First-principles data

* Co1 S2 Zn1 (P4̄m2): r2SCAN+rVV10 E_form -0.7 eV/atom
* Y₂W₃O₁₂ (yttrium tungstate) (P4₂/ncm): r2SCAN0 E_form -2.8 eV/atom; vs experiment: Y2W3O12 (Pbcn): formation enthalpy = -4740 kJ/mol, or -2.89 eV/atom
* CuTe₂ (copper ditelluride) (P3̄m1): r2SCAN+rVV10 E_form 0.0 eV/atom
* Bi2 S4 Sn1 (R3̄m): HSE06+D3 E_form -0.4 eV/atom
* C3 Li1 N15 Na8 (P4/mmm): DFT (r2SCAN) E_form -0.4 eV/atom
* Al28 Fe8 Os8 Si3 (P2): DFT (r2SCAN) E_form -0.4 eV/atom
* In6 Mg1 Te7 (R3̄): DFT (r2SCAN) E_form -0.5 eV/atom
* Ge1 Mo1 Zr1 (Cmce): DFT (r2SCAN) E_form -0.6 eV/atom
* As4 Cd1 Zn1 (F222): r2SCAN+rVV10 E_form -0.1 eV/atom
* Al1 Nb4 Ni8 Zn3 (Pm3̄m): DFT (r2SCAN) E_form -0.3 eV/atom
* Au3 N1 V2 (P3̄m1): DFT-PBEsol E_form -0.6 eV/atom
* zinc-blende indium(III) phosphide: DFT (r2SCAN) E_form -0.4 eV/atom; vs experiment: formation enthalpy = -88.7 kJ/mol (298 K)
* Cu1 Ge2 P3 (Cc): DFT (r2SCAN) E_form -0.1 eV/atom
* VSi2 (Fddd): DFT (r2SCAN) E_form -0.4 eV/atom; vs experiment: VSi2 (P6422): formation enthalpy = -112 kJ/mol, or -0.388 eV per atom (give or take 0.021, by high-temperature calorimetry)
* Fe4 Y1 Zr1 (F4̄3m): DFT (r2SCAN) E_form -0.1 eV/atom
* Ba₃P₂S₈ (barium tetrathiophosphate) (P2₁/c): r2SCAN+rVV10 E_form -1.5 eV/atom
* Sc₂S₃ (scandium sesquisulfide) (Fddd): hybrid DFT (HSE06) E_form -2.2 eV/atom; vs experiment: formation enthalpy = -1171.5 kJ/mol (298 K)
* As1 Br1 Ga1 H1 (Pmn2₁): r2SCAN+rVV10 E_form -0.4 eV/atom
* Sr3NdGe4O12 (P4/mmm): r2SCAN+rVV10 E_form -2.5 eV/atom
* B2 Ni1 Ti2 (Cmmm): DFT (r2SCAN) E_form -0.8 eV/atom
* Ag7 Mn1 (Fm3̄m): DFT (r2SCAN) E_form 0.0 eV/atom
* Al2SiO5 (I41/amd): DFT (r2SCAN) E_form -3.2 eV/atom; vs experiment: Al2SiO5 (sillimanite, Pnma): formation enthalpy = -619.8 kcal/mol (298 K)
* O13 Sc6 Ti2 (Amm2): DFT (LDA) E_form -3.8 eV/atom
* CuGaAl (F-43m): DFT (r2SCAN) E_form -0.2 eV/atom
* Ga2 S1 Si1 (I4̄2d): DFT (r2SCAN) E_form -0.3 eV/atom
* B4 Co1 Mn3 (Amm2): DFT (r2SCAN) E_form -0.4 eV/atom
* Ba1 O6 Pb1 Ti2 (R3m): DFT (r2SCAN) E_form -3.0 eV/atom
* YB₄ (yttrium tetraboride) (P4/mbm): DFT (r2SCAN) E_form -0.7 eV/atom; vs experiment: formation enthalpy = -261.7 kJ/mol (UB4 type, 298 K, reaction calorimetry with Pt)
* YZr5N4 (C2/m): DFT (r2SCAN) E_form -1.5 eV/atom
* NaCl-type dysprosium monosulfide: DFT (r2SCAN) E_form -2.3 eV/atom
* Ag3 Cu12 Na1 O8 (R3̄m): r2SCAN+U E_form -0.6 eV/atom
* Li2 Sn2 Te3 (R3̄m): HSE06+D3 E_form -0.6 eV/atom